Simulation summary

formula & symmetry & system & measured & functional & remark & result \\
\hline
C & R-3m & - & - & DFT (LDA) & - & lowest zone-center optical phonon frequency (negative if imaginary) 31.26 cm^-1 \\
NbN & P6$_{3}$mc, hexagonal & - & NbN (phase not stated): formation enthalpy = -56.2 kcal/mol (298 K) & DFT (PBEsol) & - & enthalpy of formation -1.13 eV per atom \\
Sc$_{4}$InN$_{5}$ & R$\bar{3}$m, rhombohedral & biaxially strained by +0.8% in the (0001) plane & - & DFT (PBEsol) & - & lattice strain perpendicular to the (0001) planes -0.397 % \\
Co2Ni2SiGe & P3m1 & - & - & DFT (PBEsol) & - & net magnetic moment μ 0.04 Bohr magnetons per atom \\
Sr2ZrTiO6 & Pmm2 & - & - & DFT (PBE) & - & average volume per atom 13.6 Å3/atom \\
Pb3C2Ge & I-4m2 & - & - & DFT (PBE) & - & average volume per atom 23.7 Å3/atom \\
Co & Im$\bar{3}$m, cubic & - & Co (Fm-3m): volume = 11.17 Å³/atom (diffraction) & DFT (PBEsol) & - & average volume per atom 10.6 Å3/atom \\
In$_{2}$GaAl$_{2}$As$_{5}$ & R3m, rhombohedral & biaxially strained by -1% in the (11$\bar{2}$0) plane & - & CHGNet 0.3.0 (machine-learned potential) & - & ΔE vs. the undeformed cell 0.536 meV atom⁻¹; mean biaxial stress (tension positive) -0.411 GPa \\
Ca$_{2}$CdSnS$_{4}$ & P4/mmm, tetragonal & - & - & LDA (VWN) & - & near-Fermi-level density of states (DOS, window half-width ≈ 0.2 eV) 0.091 states/eV per atom \\
Al$_{4}$P$_{3}$As & Cm, monoclinic & ε$_{biax}$ = +3.6% in the (001) plane, all other strains zero & - & DFT (PBE) & - & ΔE vs. the undeformed cell 29.76 meV atom⁻¹; mean biaxial stress (tension positive) 5.770 GPa \\
NbWAl6 & Cmmm & - & - & MACE-MPA-0 (machine-learned potential) & - & bulk modulus 159 GPa \\
Cu$_{2}$InAlO$_{4}$ & P$\bar{3}$m1, trigonal & biaxially strained by +2% in the (10$\bar{1}$0) plane & - & HSEsol & - & calculated min. direct gap 3.042 eV \\
SnCdZnO$_{3}$ & Imm2, orthorhombic & - & - & r²SCAN+rVV10 & - & near-Fermi-level density of states (DOS, window half-width ≈ 0.2 eV) 0.114 states/eV per atom \\
NbMoIr$_{6}$ & P$\bar{6}$m2, hexagonal & - & - & SevenNet-0 (machine-learned potential) & - & bulk modulus 307 GPa \\
SnSi$_{5}$ & C2/m, monoclinic & ε$_{biax}$ = +3% in the (100) plane, all other strains zero & - & DFT (LDA) & doubtful: the gap is so narrow that the bands may be inverted & directionally averaged hole effective mass (harmonic mean) 0.162 mₑ \\
TiGe & F$\bar{4}$3m, cubic & lattice fixed to that of SnGe & - & PET-OMat-S (machine-learned potential) & - & bulk modulus 25 GPa \\
MoTiN$_{2}$ & R3m, rhombohedral & - & - & PET-OMAD-S (machine-learned potential) & - & average volume per atom 11.7 Å3/atom \\
Pb$_{2}$ZrTiO$_{6}$ & Fm$\bar{3}$m, cubic & - & - & DFT (PBEsol) & doubtful: the cell is unstable against strain in DFT & single-crystal elastic constant C11 322.2 GPa; single-crystal elastic constant C12 109.6 GPa; single-crystal elastic constant C44 -32.63 GPa \\
Lu$_{4}$Ag$_{2}$LiCuS$_{8}$ & Cm, monoclinic & biaxially strained by -1.5% in the (001) plane & - & DFT (PBEsol) & doubtful & average electron effective mass 0.75 mₑ \\
In$_{6}$N$_{5}$P & P3m1, trigonal & - & - & DFT (PBEsol) & - & lattice constant a 3.612 angstrom; length of lattice vector c 17.91 angstrom; mass density 6.484 g/cc; mean distance to the closest neighbouring atom 2.189 angstrom \\
GeSi$_{2}$N$_{4}$ & Imma, orthorhombic & biaxially strained by -1.6% in the (001) plane & - & DFT (PBEsol) & - & average electron effective mass 0.32 mₑ \\
InN & F$\bar{4}$3m, cubic & - & InN (P63mc): volume = 15.39 Å³/atom (diffraction) & r²SCAN+rVV10 & - & average volume per atom 15.6 Å3/atom \\
VFe2Be & Fm-3m & - & - & DFT (PBEsol) & - & average volume per atom 10.0 Å3/atom \\
GeSi$_{3}$O$_{8}$ & C2, monoclinic & - & - & DFT (PBEsol) & doubtful & average electron effective mass 0.60 mₑ \\
Al$_{3}$PAs$_{2}$ & P3m1, trigonal & - & - & GFN1-xTB (tight binding) & - & lowest zone-center optical phonon frequency (negative if imaginary) 45.49 cm^-1 \\
Fe3CoNi8 & P2/m & -1.5% biaxial strain in the (010) plane & - & DFT (r2SCAN) & - & near-Fermi-level density of states (DOS, window half-width ≈ 0.4 eV) 0.526 states/eV per atom; near-E$_{F}$ spin polarization -49.16 %; largest on-site spin moment 3.066 μ_B \\
TaVCo4 & F-43m & - & - & DFT (PBEsol) & - & near-Fermi-level density of states (DOS, window half-width ≈ 0.2 eV) 1.722 states/eV per atom; near-E$_{F}$ spin polarization -4.18 %; largest on-site spin moment 0.217 μ_B \\
Ta$_{2}$AsP & Imm2, orthorhombic & - & - & TPSS & - & near-Fermi-level density of states (DOS, window half-width ≈ 0.2 eV) 0.135 states/eV per atom \\
YScInN3 & Imm2 & +1.8% shear strain between [001] and [100] & - & DFT (PBEsol) & - & mean distance to the closest neighbouring atom 2.272 angstrom; shortest center-to-vertex distance in the N coordination polyhedron 2.241 angstrom; longest N bond length in the first coordination shell 2.481 angstrom \\
SrCaTi$_{2}$O$_{6}$ & I$\bar{4}$2m, tetragonal & under +4.5% shear between [100] and [001] & - & PBEsol+U & doubtful & directionally averaged hole effective mass (harmonic mean) 2.166 mₑ \\
AlF3 & Pm-3m & +3% uniaxial strain along [001] & unstrained AlF3 (R-3c): band gap = 11.0 eV (approximate value) & PW91 & - & calculated min. direct gap 8.102 eV \\
In5Sc3N8 & Cmm2 & +1.5% biaxial strain in the (010) plane, other dimensions held & - & DFT (PBEsol) & - & calculated band gap E$_{g}$ 0.79 eV \\